Task: estimate the GGA-PBE result for lanthanum platinum borocarbide (LaPt$_2$B$_2$C) (I4/mmm, No. 139).
Answer: density 11.43 g/cm³, mean distance to the nearest neighbour 1.966 Å, lattice constant a 3.897 Å, lattice constant c 10.76 Å and mean distance from the Pt site to its 4 nearest neighbours 2.291 Å
When it is measured, a = 3.868 Å.

Task: estimate the GGA-PBE result for InAsF4 (Cmmm) (remark: doubtful: it includes the strain energy of another functional's geometry).
Answer: energy of formation -1.83 eV/atom